Computed values

Within PET-MAD-S 1.6+D3(BJ) (machine-learned potential), W₄S₃Se₅ (P3m1) (-2% isotropic strain within the (0001) plane) is found to have a volume of 19.1 Å³ per atom.
GeSnSTe (P4/mmm) (at 2 GPa) was studied in MACE-MPA-0 (machine-learned potential), where its volume equals 25.4 Å³ per atom.
Zr3CN (R-3) (+0.8% uniaxial strain along [0001]) was studied in PBEsol, where its volume equals 14.6 Å³ per atom.
Sn₂ZrCo₂ (I4/mmm) was studied in PBEsol, where its volume equals 17.5 Å³ per atom.
Within MACE-MPA-0 (machine-learned potential), Al₄PAs₂Sb (R3m) (ε_[0001] = +1%, uniaxial) is found to have a volume of 24.1 Å³ per atom.
ZnMgSe₂ (Cm) (+1.6% isotropic strain within the (100) plane) was studied in PBEsol, where its volume equals 24.6 Å³ per atom.
Ti₂LaKO₆ (P4/mmm) was studied in PBE, where its volume equals 12.2 Å³ per atom.
ZnMg₂O₃ (I4/mmm) (+1.6% isotropic strain within the (001) plane) was studied in SevenNet-0 (machine-learned potential), where its volume equals 10.0 Å³ per atom.
WMo3S8 (P-6m2) was studied in rev-vdW-DF2, where its volume equals 18.1 Å³ per atom.
Within MEAM (force field), Co₇Mn (P4/mmm) (ε_[100] = +1.5%, uniaxial) is found to have a volume of 11.2 Å³ per atom.
Within PBE+D3(BJ), TaReS2Te2 (P-6m2) is found to have a volume of 20.0 Å³ per atom.
HfO2 (P42/nmc) (-2% uniaxial strain along [001]) was studied in PBEsol, where its volume equals 10.7 Å³ per atom. Experiment gives unstrained HfO2 (P21/c) a volume of 11.53 Å³/atom (diffraction).
wurtzite CdTe (P63mc) (-1.5% uniaxial strain along [0001]) was studied in PBEsol, where its volume equals 33.7 Å³ per atom. As measured, unstrained CdTe (F-43m) has a volume of 34.01 Å³/atom (diffraction).
AlGa₂As₃ (Imm2) (-2% isotropic strain within the (001) plane) was studied in PBEsol+D3(BJ), where its volume equals 21.9 Å³ per atom.
K2HgO2 (I4/mmm) (-1% biaxial strain in the (110) plane) was studied in PBEsol, where its volume equals 20.6 Å³ per atom. In the lab, unstrained K2HgO2 (I4/mmm) shows a volume of 21.47 Å³/atom (diffraction).
Bi₂In₂Ni₃ (C2/m) (+3% isotropic strain within the (100) plane) was studied in optB88-vdW, where its volume equals 21.3 Å³ per atom.